How well do first-principles methods describe RhSn2 (I4/mcm)?

Band gap. Measurements give 0 eV (C16, a metal, no gap). Calculations give 0.00 eV with r²SCAN+D3(BJ), 0.00 eV with OFR2, 0.00 eV with vdW-DF-cx, 0.00 eV with DFT-LDA, 0.00 eV with WC, 0.00 eV with PBEsol+DMFT, 0.00 eV with DFT (r2SCAN), 0.00 eV with rev-vdW-DF2, 0.00 eV with BEEF-vdW, 0.00 eV with hybrid DFT (HSE06), 0.00 eV with BLYP, 0.00 eV with MS-B86bl, 0.00 eV with DFT (PBE) and 0.00 eV with DFT (PBEsol).

Volume. Measurements give 19.25 Å³/atom (diffraction) and 19.37 Å³/atom (diffraction). Calculations give 19.37 Å³/atom with DFT (PBEsol), 19.85 Å³/atom with vdW-DF3-opt2, 20.58 Å³/atom with revPBE, 19.28 Å³/atom with HSE12s, 19.52 Å³/atom with PBE+D3, 19.35 Å³/atom with PBE0, 20.25 Å³/atom with DFT (PBE), 20.61 Å³/atom with B3LYP, 19.41 Å³/atom with hybrid DFT (HSE06), 18.92 Å³/atom with DFT-LDA, 19.7 Å³/atom with DFT (r2SCAN), 19.82 Å³/atom with optB86b-vdW, 19.2 Å³/atom with revPBE+D3 and 20.23 Å³/atom with PET-OMat-S (machine-learned potential).

Lattice constant c. Experiment gives 5.656 Å (C16, phase stable above 500 C), 5.643 Å (diffraction), 5.64 Å (C16, above 500 C form) and 5.655 Å (high-temperature form, CuAl2 type (C16), X-ray diffraction). Calculations give 5.604 Å with hybrid DFT (HSE06), 5.652 Å with AM05, 5.691 Å with OFR2, 5.761 Å with DFT (PBE), 5.517 Å with HSE06+D3, 5.94 Å with BLYP, 5.625 Å with DFT-LDA, 5.6 Å with PBE0, 5.672 Å with SCAN, 5.712 Å with DFT (r2SCAN), 5.744 Å with B3LYP, 5.67 Å with DFT (PBEsol), 5.675 Å with r²SCAN+D3 and 5.583 Å with r²SCAN0.

Lattice constant a. Experiment gives 6.41 Å (CuAl2 type (C16)), 6.398 Å (CuAl2 type, quenched from above 500 C) and 6.4 Å (C16, above 500 C form). Calculations give 6.402 Å with DFT (PBEsol), 6.558 Å with LAK, 6.391 Å with revPBE+D3, 6.561 Å with rVV10, 6.536 Å with BEEF-vdW, 6.63 Å with BLYP, 6.433 Å with DFT (r2SCAN), 6.317 Å with hybrid DFT (HSE06), 6.351 Å with DFT-LDA, 6.494 Å with DFT (PBE), 6.408 Å with r²SCAN0, 6.401 Å with OFR2, 6.44 Å with PBE0 and 6.414 Å with vdW-DF-cx.